Calculations on FeP in No. 63 with DFT (r2SCAN) yield a lowest zone-center optical phonon frequency (negative if imaginary) of 126.5 cm⁻¹.

Calculations on ScAgSSe in No. 160 with PET-MAD-S 1.6 (machine-learned potential) yield a K<sub>0</sub> of 65 GPa.

With DFT (LDA), we obtain for HfSnPtSe<sub>6</sub> in No. 146 a calculated E<sub>g</sub> (direct) of 1.013 eV.

Calculations on CaMgGa<sub>2</sub>Al in No. 119 with DFT (r2SCAN) yield a lattice constant a of 4.277 Å, a c lattice constant of 11.40 Å, a crystallographic density D<sub>x</sub> of 3.677 g/cm^3 and an average distance from each atom to its closest neighbor of 2.712 Å.

With BLYP, we obtain for ZrV<sub>5</sub> in No. 65 a DOS within ~0.2 eV of E<sub>F</sub> of 1.743 states/eV per atom.

Calculations on SnGe<sub>2</sub>C in No. 160 (at 4 GPa) with DFT (PBEsol) yield a DOS within ~0.2 eV of E<sub>F</sub> of 0.082 states/eV per atom.

With PET-OMAD-S (machine-learned potential), we obtain for MgLa2O4 in Imma (remark: without LO-TO splitting) a highest-frequency Γ mode without LO–TO splitting of 518 cm⁻¹.

Calculations on InGa<sub>2</sub>AlSb<sub>4</sub> in No. 111 (+1% biaxial strain in the (001) plane) with DFT (r2SCAN) yield an energy relative to the unstrained structure of 1.538 meV/atom and a direction-averaged in-plane stress σ<sub>ip</sub> (positive for tension) of 0.794 GPa.

Calculations on Ta<sub>5</sub>Fe in No. 123 with HSE12s (remark: doubtful: it relaxed to a cell whose proportions differ from the given one's by over 8%) yield a magnetization M of 0.42 Bohr magnetons per atom.

Calculations on YScO3 in P21/m (on the lattice of LaScO3) with GW (G0W0 from r²SCAN) yield a calculated VBM–CBM gap of 4.97 eV. In experiments on YScO3 (phase not stated), the band gap is 5.8 eV (film, co-sputtered on Ge).

Calculations on Ba<sub>2</sub>PdCu in No. 38 with MACE-MPA-0 (machine-learned potential) yield a G<sub>Hill</sub> of 12.25 GPa, a Hill Young's modulus E<sub>H</sub> of 30.60 GPa, a ν<sub>H</sub> of 0.249, a longitudinal acoustic velocity (polycrystalline average) of 2.551 km s⁻¹, a polycrystalline transverse sound velocity of 1.474 km s⁻¹ and a θ<sub>D</sub> from elastic constants of 152.3 K.

With DFT (PBEsol), we obtain for La<sub>2</sub>RuAgC in No. 123 a calculated VBM–CBM gap of 0.00 eV.

Calculations on AgNCS in No. 11 with HSE06+D3(BJ) yield a cell volume per atom of 18.2 Å³/atom. Experiment gives AgNCS (C2/c) a volume of 17.71 Å³/atom (diffraction).

With optB88-vdW, we obtain for GaAl<sub>3</sub>AsSb<sub>3</sub> in No. 156 (+1.2% uniaxial strain along [0001]) a cell volume per atom of 29.4 Å³/atom.

Calculations on AuGaSe2 in P42/m with DFT (LDA) (remark: doubtful: it relaxed to a cell whose proportions differ from the given one's by over 8%) yield a harmonic mean of the directional hole effective masses of 0.518 mₑ.

Calculations on AuInTe<sub>2</sub> in No. 1 with rVV10 yield a K<sub>0</sub> of 27 GPa.

With r²SCAN+rVV10, we obtain for Ge<sub>3</sub>S<sub>5</sub>Se in No. 8 (remark: doubtful) a harmonic mean of the directional hole effective masses of 0.489 mₑ.

Calculations on CdIn2SiP4 in I-42m with DD-RSH-CAM yield a calculated VBM–CBM gap of 2.04 eV.

With HISS, we obtain for Hf<sub>2</sub>Ni<sub>2</sub>AlSb in No. 122 a CBM effective mass of 0.38 mₑ.

With SOGGA, we obtain for InGa<sub>3</sub>Sb<sub>3</sub>As in No. 25 (+1.5% uniaxial strain along [100]) a lowest zone-center optical phonon frequency (negative if imaginary) of 35.01 cm⁻¹.

Calculations on NaZrPO<sub>5</sub> in No. 15 with r²SCAN+D3(BJ) yield a CBM effective mass of 1.43 mₑ.

With MS-B86bl, we obtain for rock-salt CdS in Fm-3m (-0.5% uniaxial strain along [111]) a cell volume per atom of 20.7 Å³/atom. As measured, unstrained CdS (F-43m) has a volume of 24.81 Å³/atom (diffraction).

With DFT (LDA), we obtain for Hf<sub>2</sub>SnN MAX phase a cell volume per atom of 15.9 Å³/atom.

Calculations on CsKAu2Se2 in Amm2 with evGW0@r²SCAN yield a calculated VBM–CBM gap of 3.25 eV.